{"formula": "Ba3Sn2TiO9", "sg": "P4/mmm", "xc": "rigid-ion Morse (force field)", "remark": "without LO-TO splitting", "highest-frequency Γ mode without LO–TO splitting [cm-1]": 681}
{"formula": "LaRh3B2", "sg": "P6/mmm, #191", "xc": "DFT (r2SCAN)", "a [Å]": 5.490, "lattice parameter c [Å]": 3.141, "ρ_calc [g cm⁻³]": 9.505, "average nearest-neighbor distance ⟨d_NN⟩ [Å]": 2.383, "experimental value": "a = 5.486, c = 3.136 Å (hexagonal kagome-layered structure, powder X-ray diffraction refinement)"}
{"formula": "Zr2GeSiO8", "sg": "I-4, #82", "case": "uniaxially strained by -1.2% along [001]", "xc": "DFT-PBEsol", "E_strain [meV/atom]": 1.351, "tension-positive uniaxial stress [GPa]": -3.277}
{"formula": "ferroelectric lithium tantalate", "sg": "R3c, #161", "case": "-2.4% (0001) biaxial strain", "xc": "DFT-PBE", "a [Å]": 5.068, "lattice parameter c [Å]": 14.14, "ρ_calc [g cm⁻³]": 7.473, "average nearest-neighbor distance ⟨d_NN⟩ [Å]": 1.936, "shortest Li–neighbor distance in the first coordination shell [Å]": 1.999, "longest Li bond length in the first coordination shell [Å]": 2.273, "experimental value": "unstrained LiTaO3 (R3c): a = 5.151, c = 13.775 Å (synchrotron powder X-ray diffraction), density = 7.454 g/cm³"}
{"formula": "ordered Ge1.5Si1.5N4", "sg": "C2, #5", "case": "+1% (010) biaxial strain", "xc": "DFT-PBE", "a [Å]": 9.527, "b [Å]": 6.617, "lattice parameter c [Å]": 6.687, "ρ_calc [g cm⁻³]": 4.571, "average nearest-neighbor distance ⟨d_NN⟩ [Å]": 1.778, "shortest Si–neighbor distance in the first coordination shell [Å]": 1.744}
{"formula": "Mo2SSe2Te", "sg": "P3m1, #156", "xc": "MS2", "remark": "doubtful: it includes the strain energy of another functional's geometry", "ΔH_f [eV atom⁻¹]": -0.6}
{"formula": "Nb2CN", "sg": "P4/mmm, #123", "case": "+0.5% (001) biaxial strain", "xc": "DFT (r2SCAN)", "electronic DOS in a window of about ±0.2 eV centered on the Fermi energy [states/eV per atom]": 0.430, "Fermi-surface average of v_F [10⁵ m/s]": 8.125, "E_strain [meV/atom]": 1.141, "half-trace of the in-plane stress tensor (compression negative) [GPa]": 3.387}
{"formula": "Sb2SeTe2", "case": "freestanding sheet, +4.8% in-plane biaxial strain", "xc": "DFT (r2SCAN)", "min. optical phonon freq. at Γ (imag. as negative) [cm-1]": 20.24}
{"formula": "HfSnO4", "sg": "Cmmm, #65", "case": "+0.8% (001) biaxial strain", "xc": "CHGNet 0.3.0+D3(BJ) (machine-learned potential)", "remark": "without LO-TO splitting", "highest-frequency Γ mode without LO–TO splitting [cm-1]": 669}
{"formula": "Al3PAs2", "sg": "Cc", "xc": "GFN1-xTB (tight binding)", "longitudinal wave speed c_L in a polycrystal [km/s]": 5.741, "speed of sound (shear waves, polycrystal) [km/s]": 3.074, "θ_D from elastic constants [K]": 367.6}
{"formula": "NbSi7C8", "sg": "P3m1, #156", "xc": "WC", "electronic DOS in a window of about ±0.4 eV centered on the Fermi energy [states/eV per atom]": 0.129}
{"formula": "InAlSb2", "sg": "P3m1", "xc": "PET-OMat-S (machine-learned potential)", "remark": "without LO-TO splitting", "highest-frequency Γ mode without LO–TO splitting [cm-1]": 290}
{"formula": "CdIn", "sg": "Pmmn, #59", "case": "-3% (001) biaxial strain", "xc": "DFT-PBE", "electronic DOS in a window of about ±0.2 eV centered on the Fermi energy [states/eV per atom]": 0.422}
{"formula": "HgMnTe2", "sg": "P-4m2, #115", "xc": "DFT-PBE", "remark": "not the ground state", "atomic volume [Å3/atom]": 34}
{"formula": "B20 cobalt monosilicide", "sg": "P213, #198", "xc": "DFT-PBE", "Voigt–Reuss–Hill shear modulus [GPa]": 115.2, "polycrystalline Young's modulus (Hill) [GPa]": 293.0, "single-crystal elastic constant C11 [GPa]": 359.8, "single-crystal elastic constant C12 [GPa]": 140.5, "single-crystal elastic constant C44 [GPa]": 119.1, "experimental value": "C11 = 354.3 GPa (single crystal, 6.5 K, sound velocities), C12 = 133.2 GPa (single crystal, 6.5 K, sound velocities), C44 = 115.9 GPa (single crystal, 300 K)"}
{"formula": "LiBiGe2O6", "sg": "P4/mmm, #123", "case": "under 6 GPa", "xc": "DFT-PBE", "remark": "without LO-TO splitting", "highest-frequency Γ mode without LO–TO splitting [cm-1]": 872}
{"formula": "SnSiO4", "sg": "P2", "case": "-3% uniaxial strain along [010]", "xc": "DFT-PBEsol", "effective mass of electrons [m_e]": 0.45}
{"formula": "anti-Ruddlesden-Popper Ba4Sb2O", "sg": "I4/mmm", "xc": "HSE06@PBE", "computed bandgap energy [eV]": 1.2}
{"formula": "delta′-NbN", "sg": "P63/mmc", "case": "-0.8% biaxial strain in the (0001) plane", "xc": "MACE-MPA-0 (machine-learned potential)", "atomic volume [Å3/atom]": 11, "experimental value": "unstrained NbN (P63/mmc): volume = 10.55 Å³/atom (diffraction)"}
{"formula": "CoNiSi", "sg": "F-43m", "xc": "DFT-PBE", "electronic DOS in a window of about ±0.2 eV centered on the Fermi energy [states/eV per atom]": 1.504, "Fermi-surface average of v_F [10⁵ m/s]": 1.987, "degree of spin polarisation around E_F [%]": -62.57, "largest on-site spin moment [Bohr magnetons]": 1.164}
{"formula": "Pb2ZrTiO6", "sg": "P4mm", "case": "+1.6% uniaxial strain along [100], other dimensions held", "xc": "DFT-PBEsol", "E_strain [meV/atom]": 2.310, "tension-positive uniaxial stress [GPa]": 3.813}
{"formula": "HfTiNb2N4", "sg": "Pmm2, #25", "xc": "DFT-PBE", "atomic volume [Å3/atom]": 11}
{"formula": "NaNbS2", "sg": "P63/mmc, #194", "case": "-1.5% (0001) biaxial strain", "xc": "PET-MAD-S 1.6 (machine-learned potential)", "atomic volume [Å3/atom]": 17, "experimental value": "unstrained NaNbS2 (P63/mmc): volume = 17.81 Å³/atom (diffraction)"}
{"formula": "CuTe2I", "sg": "P21/c, #14", "xc": "r2SCAN+D4", "effective mass of electrons [m_e]": 0.56}
{"formula": "MoSeTe", "sg": "R3m, #160", "xc": "PBE+D3(BJ)", "hole effective mass m_h* harmonically averaged over directions [m_e]": 1.065}
{"formula": "W8CoPdSi2", "sg": "P422, #89", "xc": "DFT-PBEsol", "electronic DOS in a window of about ±0.4 eV centered on the Fermi energy [states/eV per atom]": 0.526}
{"formula": "ScGaAl2O6", "sg": "R32", "case": "R32 order with 25% unlike pairs", "xc": "DFT-PBEsol", "ΔH_f [eV atom⁻¹]": -2.9}
{"formula": "RbMnTe2", "sg": "I-4m2", "xc": "DFT-PBE", "computed bandgap energy [eV]": 0.0}
{"formula": "CoPd", "sg": "Imma", "xc": "PET-OMat-S (machine-learned potential)", "atomic volume [Å3/atom]": 13}
{"formula": "MgGa2SiO6", "sg": "P-6m2, #187", "case": "under 4.5 GPa", "xc": "DFT-PBEsol", "computed bandgap energy [eV]": 1.0}
{"formula": "Ge4SSeTe2", "case": "freestanding sheet, +3% in-plane biaxial strain", "xc": "rev-vdW-DF2", "effective mass of electrons [m_e]": 0.26}
{"formula": "ordered Ga1.5Al0.5S3", "sg": "R3, #146", "xc": "MACE-MPA-0 (machine-learned potential)", "min. optical phonon freq. at Γ (imag. as negative) [cm-1]": 63.29}